| Formula | Symmetry | experiment | Theory | Remark | Formation energy from the elements [eV/atom] |
|---|---|---|---|---|---|
| IrNi3 | P4/mmm, tetragonal | - | DFT (PBEsol) | - | 0.1 |
| Co2Ni3Cu2Al7 | Amm2, orthorhombic | - | PET-OMat-S (machine-learned potential) | - | -0.5 |
| CdHg4SSe4 | I-4m2 | - | DFT (r2SCAN) | - | -0.3 |
| PtSe2Br2 | C2/m | - | PET-OMat-S (machine-learned potential) | doubtful: it includes the strain energy of another functional's geometry | -0.4 |
| BaSr3Pd | Pm-3m, cubic | - | DFT (r2SCAN) | - | -0.3 |
| Hf2PdCu | P4/mmm | - | PET-MAD-S 1.6 (machine-learned potential) | - | -0.3 |
| L12 Pt3Sn | Pm-3m, cubic | formation enthalpy = -200 kJ/mol (give or take 0.022, at 298 K, by direct calorimetry) | DFT (LDA) | doubtful: it includes the strain energy of another functional's geometry | -0.4 |
| TaPt | Pmma | - | MS0 | doubtful: it includes the strain energy of another functional's geometry | -0.7 |
| MgGe2O3 | C2/m, monoclinic | - | DFT (r2SCAN) | - | -1.6 |
| Y6CoBr10 | P-1, triclinic | - | PET-OMat-S (machine-learned potential) | - | -1.7 |
| Zr2Ta3C5 | R-3m, rhombohedral | - | optB88-vdW | doubtful: it includes the strain energy of another functional's geometry | -0.9 |
| Ga2Al6N7P | P3m1, trigonal | - | hybrid DFT (HSE06) | - | -1.1 |
| La3CoAl3Sn2 | P-62m, hexagonal | - | MACE-MPA-0 (machine-learned potential) | - | -0.6 |
| Fe5Al8 | I-43m, cubic | - | GAM | doubtful: it includes the strain energy of another functional's geometry | -0.2 |
| Zr3Pd4SbPAs2 | Fmm2, orthorhombic | - | DFT (PBEsol) | - | -0.7 |
| CaBi2O4 | Fdd2 | - | hybrid DFT (HSE06) | doubtful: it includes the strain energy of another functional's geometry | -1.6 |
| Pd5PtB4 | C2, monoclinic | - | BLYP | doubtful: it includes the strain energy of another functional's geometry | -0.1 |
| Ta5Nb2C7 | R-3m, rhombohedral | - | MACE-MPA-0 (machine-learned potential) | - | -0.6 |
| La2Ni3PtSi2Ge2 | I212121, orthorhombic | - | SevenNet-0 (machine-learned potential) | - | -0.8 |
| NbV2C2 | R-3m, rhombohedral | - | vdW-DF2 | doubtful: it includes the strain energy of another functional's geometry | -0.4 |
| CeNiAl4 | Cmcm, orthorhombic | - | PET-OMat-S (machine-learned potential) | - | -0.5 |
| ordered Sn0.125Ge0.125Si0.75 | P-42m, tetragonal | - | DFT (PBEsol) | - | 0.1 |
| LaCu2O4 | I41/a, tetragonal | - | DFT (PBEsol) | - | -1.7 |
| Ti5MoMn6 | Immm, orthorhombic | - | DFT (LDA) | doubtful: it includes the strain energy of another functional's geometry | -0.3 |
| Sn2HgSe3 | C2/c, monoclinic | - | WC | doubtful: it includes the strain energy of another functional's geometry | -0.3 |
| BaCa2Mg | P4/mmm, tetragonal | - | hybrid DFT (HSE06) | doubtful: it includes the strain energy of another functional's geometry | 0.0 |
| La5Ag4Cu | P4/mmm, tetragonal | - | DFT (r2SCAN) | - | -0.2 |
| Cs3RbSn4Bi4 | Cm, monoclinic | - | DFT (r2SCAN) | - | -0.4 |
| Sr2Sc2Bi2S | I4/mmm, tetragonal | - | DFT (PBEsol) | - | -1.2 |
| germanium selenide | Imm2, orthorhombic | GeSe (Pnma): formation enthalpy = -0.26066 eV/atom (298.15 K) | hybrid DFT (HSE06) | - | -0.1 |
| Cd5STe4 | Cm | - | DFT (r2SCAN) | - | -0.6 |
| Mn2Fe4Ga2C | P4/mmm, tetragonal | - | hybrid DFT (HSE06) | - | 0.0 |